Calculated properties

BEEF-vdW run on SiSe2 (space group C222_1) finished: calculated minimum vertical band gap = 1.923 eV
r²SCANh run on SrTa2O6 (space group P4/mmm) finished: calculated minimum vertical band gap = 4.041 eV, median optical excitation energy = 8.644 eV [expt.: SrTa2O6 (orthorhombic, Pnma): band gap = 4.4 eV]
hybrid DFT (HSE06) run on CuHg2GaSe3S (space group Cm) finished: calculated minimum vertical band gap = 0.572 eV
N12-SX run on HfZrTi2Se8, two-dimensional crystal, -0.5% uniaxial strain in its plane, at right angles to a shortest lattice vector finished: calculated minimum vertical band gap = 0.560 eV
hybrid DFT (HSE06) run on LiLuCl4 (space group I41/a), +2.4% biaxial strain in the (100) plane finished: calculated minimum vertical band gap = 6.292 eV
hybrid DFT (HSE06) run on SrO (space group P63/mmc), +1% biaxial strain in the (11-20) plane finished: calculated minimum vertical band gap = 4.465 eV, median optical excitation energy = 10.40 eV, elastic strain energy = 1.879 meV/atom, average in-plane normal stress (+ tensile, − compressive) = 1.933 GPa [expt.: SrO (Fm-3m): smallest direct gap = 5.79 eV (at X, at an unstated temperature, by optical measurements, on a single crystal)]
r²SCAN+D3(BJ)-ATM run on C7H13Cl2N (space group P2_12_12_1), at 1 GPa finished: calculated minimum vertical band gap = 5.480 eV
r²SCAN+D3(BJ) run on rhombohedral Bi2Se3 (space group R-3m), +3% uniaxial strain along [1-100] finished: calculated minimum vertical band gap = 0.504 eV [expt.: unstrained Bi2Se3 (tetradymite type, R-3m): band gap = 0.28 eV]
SCAN0 run on Pb2AlBiO6 (space group Fm-3m) finished: calculated minimum vertical band gap = 2.840 eV
DD-RSH-CAM run on InAlAs2 (space group P3m1), -2% biaxial strain in the (11-20) plane finished: calculated minimum vertical band gap = 1.431 eV
hybrid DFT (HSE06) run on Ca6W2N6O (space group R-3) finished: calculated minimum vertical band gap = 2.499 eV, median optical excitation energy = 6.335 eV
DFT (r2SCAN) run on Yb2O2S (space group P-3m1), at 3 GPa (remark: 4f levels left out) finished: calculated minimum vertical band gap = 3.699 eV
r²SCANh run on B2S2O9 (space group C2), +1.5% biaxial strain in the (001) plane finished: calculated minimum vertical band gap = 9.052 eV
DFT (PBEsol) run on CsAuTe (space group Cmcm) finished: calculated minimum vertical band gap = 1.766 eV
hybrid DFT (HSE06) run on wolframite-type MgWO4 (space group P2/c), +0.5% biaxial strain in the (001) plane finished: calculated minimum vertical band gap = 4.963 eV, direction-averaged hole mass mh (harmonic mean) = 2.375 m_0, elastic strain energy = 0.269 meV/atom, average in-plane normal stress (+ tensile, − compressive) = 1.292 GPa [expt.: unstrained MgWO4 (wolframite, P2/c): band gap = 4.06 eV (direct, optical absorption)]
HSE06+D3 run on C14H4S12 (space group P2_1), -0.8% uniaxial strain along [100] finished: calculated minimum vertical band gap = 2.191 eV
hybrid DFT (HSE06) run on Mg3Hg2S4Se (space group I-4m2) finished: calculated minimum vertical band gap = 1.628 eV
hybrid DFT (HSE06) run on NaLiCrO4 (space group I-4) finished: calculated minimum vertical band gap = 4.689 eV
HISS run on C12H16Cl4N2O6Pt (space group P-1) finished: calculated minimum vertical band gap = 3.180 eV
hybrid DFT (HSE06) run on GaBr2 (space group C2/m), at 3 GPa finished: calculated minimum vertical band gap = 3.452 eV, direction-averaged hole mass mh (harmonic mean) = 0.770 m_0, median optical excitation energy = 7.756 eV
HSE06+D3 run on ZnGa2S4 (space group P-3m1), at 2 GPa finished: calculated minimum vertical band gap = 1.734 eV, direction-averaged hole mass mh (harmonic mean) = 0.555 m_0
hybrid DFT (HSE06) run on RbSc5Te4Se4 (space group Cm) finished: calculated minimum vertical band gap = 1.482 eV
DFT (PBEsol) run on CdZnSe2 (space group P3m1), -3.6% biaxial strain in the (0001) plane, other dimensions held finished: calculated minimum vertical band gap = 0.694 eV [expt.: unstrained CdZnSe2 (alloy, F-43m): band gap = 2.1 eV (experimental value quoted from Adachi's 2009 compilation)]
TASK run on Ag2SiO3 (space group P2_12_12_1), +1.5% biaxial strain in the (001) plane finished: calculated minimum vertical band gap = 1.639 eV